Computed values

formula; space group; system; method; remark; result; experimental value
HfCu₂; P6/mmm, no. 191; +2.25% biaxial strain in the (0001) plane; r2SCAN+SOC; -; "electronic density of states near the Fermi level (within about 0.2 eV) 0.496 states/eV per atom; average electron speed at the Fermi level 4.514 10⁵ m/s; average in-plane stress (σxx + σyy)/2 (tensile > 0) 5.119 GPa"; -
Pb₅Ge₂Si₃; R3m, no. 160; on the lattice of Sn5Ge2Si3; LAK; doubtful; electronic density of states near the Fermi level (within about 0.2 eV) 0.255 states/eV per atom; -
Li₃Te; Pm3̄m, no. 221; on the lattice of Ag3Te; r2SCAN; -; "electronic density of states near the Fermi level (within about 0.2 eV) 0.184 states/eV per atom; intraband plasma frequency ωp (isotropic average) 3.673 eV; mean ρ0 × λ over crystal directions 27.51 10⁻¹⁶ Ω m²"; -
NbZr₃C₂N₂; Cmmm, no. 65; -; PBEsol; -; "electronic density of states near the Fermi level (within about 0.2 eV) 0.317 states/eV per atom; G_VRH 181.5 GPa; polycrystalline Young's modulus (Hill) 445.6 GPa; Voigt-Reuss-Hill Poisson ratio ν_VRH 0.228; isotropic aggregate VP 8.367 km s⁻¹; transverse wave speed cT in a polycrystalline solid 4.968 km s⁻¹"; -
ZrPtS₃Te; P3m1, no. 156; -; LDA; -; electronic density of states near the Fermi level (within about 0.2 eV) 0.233 states/eV per atom; -
Al₅N₂As₂Sb; R3m, no. 160; on the lattice of Ga5N2As2Sb; optB86b-vdW; doubtful; electronic density of states near the Fermi level (within about 0.2 eV) 0.075 states/eV per atom; -
CaZnSi₃; I4mm, no. 107; -; LDA; -; electronic density of states near the Fermi level (within about 0.2 eV) 0.294 states/eV per atom; -
In₃Ga₂Bi₅; R3m, no. 160; -; MVS; -; electronic density of states near the Fermi level (within about 0.2 eV) 0.031 states/eV per atom; -
LaScGa₂; Fm3̄m, no. 225; -; HISS; -; "electronic density of states near the Fermi level (within about 0.2 eV) 0.349 states/eV per atom; average electron speed at the Fermi level 7.194 10⁵ m/s"; -
NiZnGe; Imma, no. 74; -; HSE06; -; electronic density of states near the Fermi level (within about 0.2 eV) 0.406 states/eV per atom; -
Ta2Li; P21/m; -; r2SCAN; -; electronic density of states near the Fermi level (within about 0.2 eV) 1.014 states/eV per atom; -
FePd₅; P6̄2m, no. 189; -; LDA; -; "electronic density of states near the Fermi level (within about 0.2 eV) 0.834 states/eV per atom; spin polarisation of the electronic states near the Fermi level -39.35 %; largest local spin magnetic moment μ_spin 3.171 μ_B"; -
Sc2TiO; Cmmm; on the lattice of Sc2ZrO; BEEF-vdW; -; "electronic density of states near the Fermi level (within about 0.2 eV) 1.030 states/eV per atom; average electron speed at the Fermi level 2.388 10⁵ m/s"; -
1T-nickel ditelluride; P3̄m1, no. 164; -; HSE06; -; "electronic density of states near the Fermi level (within about 0.2 eV) 0.394 states/eV per atom; average electron speed at the Fermi level 6.167 10⁵ m/s"; -
Ba2ZrNbO6; Fm-3m; at 6 GPa; PBEsol; -; electronic density of states near the Fermi level (within about 0.2 eV) 0.196 states/eV per atom; -
HfZrSn; P4/nmm, no. 129; -; AM05; -; electronic density of states near the Fermi level (within about 0.2 eV) 0.748 states/eV per atom; -
CaAg₂Ge₂; I4/mmm, no. 139; -2% uniaxial strain along [110]; r2SCAN; -; "electronic density of states near the Fermi level (within about 0.2 eV) 0.286 states/eV per atom; elastic strain energy 1.871 meV atom⁻¹; longitudinal stress in uniaxial tension (+) or compression (−) -1.536 GPa"; -
Zn₂Ge; Fm3̄m, no. 225; on the lattice of Zn2Si; HSE06; -; electronic density of states near the Fermi level (within about 0.2 eV) 0.148 states/eV per atom; -
VPtGa; P6₃/mmc, no. 194; -; r2SCAN+rVV10; "not the ground state; doubtful"; electronic density of states near the Fermi level (within about 0.2 eV) 0.992 states/eV per atom; -
Ba2SnNbO6; Fm-3m; on the lattice of Ba2SnBiO6; N12-SX; -; electronic density of states near the Fermi level (within about 0.2 eV) 0.165 states/eV per atom; -
PbGe3; R3m; -; PBEsol; -; "electronic density of states near the Fermi level (within about 0.2 eV) 0.135 states/eV per atom; G_VRH 27.17 GPa; polycrystalline Young's modulus (Hill) 69.27 GPa; elastic constant C11 90.25 GPa; elastic constant C12 32.78 GPa; elastic constant C13 28.82 GPa"; -
TiNbV₂N₄; P3m1, no. 156; -; BEEF-vdW; -; electronic density of states near the Fermi level (within about 0.2 eV) 0.501 states/eV per atom; -
Ca₂La₄CoNi₃; Cm, no. 8; -1% biaxial strain in the (001) plane; r2SCAN+SOC; -; "electronic density of states near the Fermi level (within about 0.2 eV) 0.795 states/eV per atom; elastic strain energy 1.462 meV atom⁻¹; average in-plane stress (σxx + σyy)/2 (tensile > 0) -0.821 GPa"; -
Nb₃TiC₂N₂; Pmm2, no. 25; -; PBEsol; -; "electronic density of states near the Fermi level (within about 0.2 eV) 0.356 states/eV per atom; G_VRH 191.9 GPa; polycrystalline Young's modulus (Hill) 477.0 GPa; Voigt-Reuss-Hill Poisson ratio ν_VRH 0.243; isotropic aggregate VP 8.693 km s⁻¹; transverse wave speed cT in a polycrystalline solid 5.068 km s⁻¹"; -
Ti₅Rh; P4/mmm, no. 123; -; vdW-DF-cx; -; electronic density of states near the Fermi level (within about 0.2 eV) 1.270 states/eV per atom; -
IrCuZnGa; I-4m2; -; HSE06; -; "electronic density of states near the Fermi level (within about 0.2 eV) 0.238 states/eV per atom; average electron speed at the Fermi level 9.076 10⁵ m/s"; -
LaRh₂Si₂N; I4/mmm, no. 139; +1.5% biaxial strain in the (100) plane; OFR2; -; "electronic density of states near the Fermi level (within about 0.2 eV) 0.383 states/eV per atom; elastic strain energy 5.918 meV atom⁻¹; average in-plane stress (σxx + σyy)/2 (tensile > 0) 4.068 GPa"; -
MnPtNi₄; Cmmm, no. 65; +0.75% uniaxial strain along [100]; r2SCAN+rVV10; -; "electronic density of states near the Fermi level (within about 0.2 eV) 0.723 states/eV per atom; spin polarisation of the electronic states near the Fermi level -49.82 %; largest local spin magnetic moment μ_spin 3.803 μ_B"; -
Ti₂PtN; R3̄m, no. 166; on the lattice of Ti2RhN; rev-vdW-DF2; -; "electronic density of states near the Fermi level (within about 0.2 eV) 0.568 states/eV per atom; average electron speed at the Fermi level 3.444 10⁵ m/s"; -
Sr3Ga2SnPb; Imm2; on the lattice of Sr3Ga2SnGe; r2SCAN+SOC; -; electronic density of states near the Fermi level (within about 0.2 eV) 0.262 states/eV per atom; -
indium; R3̄m, no. 166; -; r2SCAN; -; "electronic density of states near the Fermi level (within about 0.2 eV) 0.504 states/eV per atom; intraband plasma frequency ωp (isotropic average) 9.923 eV; bare in-plane plasma frequency ωp,ab 9.686 eV; intraband plasma energy for polarisation parallel to the c axis 10.38 eV; mean ρ0 × λ over crystal directions 7.611 10⁻¹⁶ Ω m²; basal-plane resistivity scaling figure of merit (ρ0λ) 7.918 10⁻¹⁶ Ω m²"; In (I4/mmm): plasma energy 10.9 eV (unrestricted Drude plus two-Lorentz fit)
CsCl-type VRu; -; +1.5% biaxial strain in the (110) plane; rev-vdW-DF2; -; "electronic density of states near the Fermi level (within about 0.2 eV) 1.744 states/eV per atom; average electron speed at the Fermi level 2.846 10⁵ m/s; elastic strain energy 6.878 meV atom⁻¹; average in-plane stress (σxx + σyy)/2 (tensile > 0) 5.353 GPa"; -